Calculations on PbSiSb₂ (P3m1) with GGA-PBEsol yield a DOS within ~0.2 eV of E_F of 0.272 states/eV per atom and a Fermi-surface average of v_F of 6.943 10⁵ m/s.
Calculations on Ba₂PrRuO₆ (P4/mmm) (uniaxially strained by +1.5% along [100]) with HLE17 (remark: doubtful) yield a magnetic moment of 0.42 μ_B/atom.
Calculations on FeS₆F₂ (P1̄) (NM calculation) with r2SCAN+rVV10 yield a ΔE relative to the FM-initialized calculation of 1687 meV per Fe atom.
Calculations on Fe3Ge (Pm-3m) (+2% uniaxial strain along [001]) with r²SCAN yield a DOS within ~0.2 eV of E_F of 0.394 states/eV per atom, a Fermi-surface average of v_F of 5.327 10⁵ m/s, a degree of spin polarisation around E_F of 7.09 % and a largest atomic spin magnetic moment of 2.723 Bohr magnetons. Experiment gives unstrained Fe3Ge (Pm-3m) an ordered moment of 2.2 μB (for Fe, by magnetisation measurements).
With r²SCAN, we obtain for TiAlO₃ (R3̄) (+1.5% biaxial strain parallel to (0001)) a lattice parameter a of 4.971 Å, a lattice parameter c of 13.62 Å, a theoretical density of 4.199 g/cm3, an average nearest-neighbor distance of 1.900 Å, a shortest Al–neighbor distance in the first coordination shell of 1.868 Å and a maximum distance from Al to its first-shell neighbors of 1.992 Å.
Calculations on oxide argyrodite Li₆PO₅Br with GGA-PBEsol yield a volume per atom of 10.9 A^3/atom.
Calculations on BiGa₂AlN₄ (I4̄) with GGA-PBEsol (remark: without LO-TO splitting) yield a highest Γ-point phonon frequency of 625 cm^-1.
With HSE06+D3(BJ), we obtain for Hf3SnSe3Te5 (P3m1) (at 3 GPa) a calculated energy band gap of 0.00 eV.
Calculations on VZnGa (P6₃/mmc) (at 1.5 GPa) with HSE (remark: doubtful) yield a volume per atom of 14.8 A^3/atom.
With r²SCAN, we obtain for PdAuAl₂ (P3̄m1) (same cell size and shape as PdAuIn₂) an average nearest-neighbor distance of 2.710 Å and an average distance from the Al site to its 6 nearest neighbors of 2.813 Å.
Calculations on LuZnGe (P6₃/mmc) with r²SCAN (remark: doubtful: it relaxed to a cell whose proportions differ from the given one's by over 8%) yield an enthalpy of formation of -0.61 eV/atom.
Calculations on YScO₃ (yttrium scandate) (Pnma) (uniaxially strained by -1% along [001]) with r²SCAN yield a maximum distance from Sc to its first-shell neighbors of 2.133 Å and a strain averaged over the two transverse directions of 0.304 %.
Calculations on Pt4CoNi5 (P4/mmm) with r²SCAN yield a magnetic moment of 0.75 μ_B/atom.
With MACE-MPA-0 (machine-learned potential), we obtain for Ti5Te6Se2 (C2/m) a modulus of rigidity (Hill average) of 22.90 GPa, a Hill Young's modulus E_H of 57.87 GPa, an isotropic Poisson ratio (VRH) of 0.264, a longitudinal wave speed c_L in a polycrystal of 3.498 km/s, a polycrystalline transverse sound velocity of 1.982 km/s and a Debye temperature derived from elastic moduli of 223.0 K.
With PBEsol+DMFT, we obtain for RuNi5 (Amm2) (+3.6% biaxial strain in the (010) plane) a highest long-lived on-site d-electron moment in the paramagnetic (PM) phase of 0.395 Bohr magnetons, an instantaneous d-shell moment (maximum over sites) of 1.579 Bohr magnetons and a quasi-particle mass in units of the bare band mass of 2.078.
With r²SCAN, we obtain for GaAl4PSb4 (R3m) a calculated minimum direct band gap of 0.503 eV.